{"formula": "orthorhombic perovskite barium titanate", "xc": "SevenNet-0 (machine-learned potential)", "volume per atom [Å³ per atom]": 14, "expt.": "volume = 12.85 Å³/atom (diffraction)"}
{"formula": "GaS (gallium(II) sulfide)", "sg": "Fm-3m", "xc": "PBE+D3(BJ)", "volume per atom [Å³ per atom]": 18, "expt.": "GaS (P63/mmc): volume = 21.57 Å³/atom (diffraction)"}